First-principles data

α-MoB2 | DFT (PBEsol) (remark: without LO-TO splitting) | top zone-centre optical mode: 870 1/cm
LaPdBiSb in P4/nmm | MACE-MPA-0 (machine-learned potential) (remark: without LO-TO splitting) | top zone-centre optical mode: 133 1/cm
wurtzite ZnTe in P6_3mc | DFT (PBEsol) (remark: without LO-TO splitting) | top zone-centre optical mode: 187 1/cm [observed: ZnTe (F-43m): highest zone-centre phonon = 176.8 cm⁻¹ (inelastic neutron scattering at room temperature)]
SrZrAl8 in C2/m | PET-OMat-S (machine-learned potential) (remark: without LO-TO splitting) | top zone-centre optical mode: 337 1/cm
tetragonal chalcocite (Cu2S), +1% axial strain in the [110] direction | PET-OMat-S (machine-learned potential) (remark: without LO-TO splitting) | top zone-centre optical mode: 310 1/cm
Na2PdC2 in P-3m1 | DFT (PBEsol) (remark: without LO-TO splitting) | top zone-centre optical mode: 1845 1/cm [observed: highest zone-centre phonon = 1862 cm⁻¹ (powder, Raman)]
Sn3SeTe2 in P-3m1, biaxial ε∥ = -0.75%, (0001) plane | PET-OMAD-S (machine-learned potential) (remark: without LO-TO splitting) | top zone-centre optical mode: 137 1/cm
WPI, nanosheet, under an in-plane biaxial strain of +1.5% | DFT (PBE) (remark: without LO-TO splitting) | top zone-centre optical mode: 300 1/cm
anatase TiO2 in I41/amd, +2% uniaxial strain along [001], other dimensions held | rigid-ion Morse (force field) (remark: without LO-TO splitting) | top zone-centre optical mode: 762 1/cm [observed: unstrained TiO2 (anatase, I41/amd): highest zone-centre phonon = 639 cm⁻¹ (powder, Raman)]
CuBiTe2 in R3m | PET-MAD-S 1.6 (machine-learned potential) (remark: without LO-TO splitting) | top zone-centre optical mode: 180 1/cm
ordered AlP0.5Sb0.5 in R3m, under +1.2% shear between [1-100] and [11-20] | SevenNet-l3i5+D3(BJ) (machine-learned potential) (remark: without LO-TO splitting) | top zone-centre optical mode: 395 1/cm
YGaN2 in P-4m2 | MACE-MPA-0+D3(BJ) (machine-learned potential) (remark: without LO-TO splitting) | top zone-centre optical mode: 576 1/cm
WMoS2Se2 in P-6m2 | r²SCAN+rVV10 (remark: without LO-TO splitting) | top zone-centre optical mode: 429 1/cm
CuPt-ordered Ga0.5Al0.5As, uniaxial [0001] strain of +3%, laterally clamped | GFN1-xTB (tight binding) (remark: without LO-TO splitting) | top zone-centre optical mode: 307 1/cm
CuCrS2 in R3m | DFT (PBEsol) (remark: without LO-TO splitting) | top zone-centre optical mode: 406 1/cm
Pb2HfZrO6 in Fm-3m | MACE-MPA-0 (machine-learned potential) (remark: without LO-TO splitting) | top zone-centre optical mode: 800 1/cm